First-principles data

Calculations on CoFe3Rh8O16 in P-4m2 (pH: 7) with a Pourbaix diagram (r2SCAN+U, with tabulated energies of ions and oxides) yield an aqueous decomposition free energy ΔG_pbx at 1.23 V and pH 7 of 0.27 eV/atom, a mole fraction of constituent elements other than O and H leached or evolved as gas at 1.23 V, pH 7 of 0.00 % and a PBR based on oxygen-containing solid products (pH 7, 1.23 V) of 1.1.
Calculations on LiSrO in P4/nmm (pH: 7) with a Pourbaix diagram (r2SCAN, with tabulated energies of ions and oxides) yield an aqueous decomposition free energy ΔG_pbx at 1.23 V and pH 7 of 2.09 eV/atom, a mole fraction of constituent elements other than O and H leached or evolved as gas at 1.23 V, pH 7 of 100 % and a PBR based on oxygen-containing solid products (pH 7, 1.23 V) of 0.0.
Calculations on 1T-NbS2 in P-3m1 (pH: 7) with a Pourbaix diagram yield an aqueous decomposition free energy ΔG_pbx at 1.23 V and pH 7 of 6.25 eV/atom, a mole fraction of constituent elements other than O and H leached or evolved as gas at 1.23 V, pH 7 of 67 % and a PBR based on oxygen-containing solid products (pH 7, 1.23 V) of 0.7.
Calculations on ScTiN2 in Fd-3m (pH: 7) with a Pourbaix diagram (r2SCAN, with tabulated energies of ions and oxides) yield an aqueous decomposition free energy ΔG_pbx at 1.23 V and pH 7 of 3.25 eV/atom, a mole fraction of constituent elements other than O and H leached or evolved as gas at 1.23 V, pH 7 of 50 % and a PBR based on oxygen-containing solid products (pH 7, 1.23 V) of 1.6.
With a Pourbaix diagram (r2SCAN, with tabulated energies of ions and oxides), we obtain for Li2BaNd2Sc2Te6 in R-3m (pH: 7) an aqueous decomposition free energy ΔG_pbx at 1.23 V and pH 7 of 4.48 eV/atom, a mole fraction of constituent elements other than O and H leached or evolved as gas at 1.23 V, pH 7 of 54 % and a PBR based on oxygen-containing solid products (pH 7, 1.23 V) of 0.6.
Calculations on Mo2O3 in R-3c (pH: 7) with a Pourbaix diagram (r2SCAN+U, with tabulated energies of ions and oxides) yield an aqueous decomposition free energy ΔG_pbx at 1.23 V and pH 7 of 1.23 eV/atom, a mole fraction of constituent elements other than O and H leached or evolved as gas at 1.23 V, pH 7 of 100 % and a PBR based on oxygen-containing solid products (pH 7, 1.23 V) of 0.0.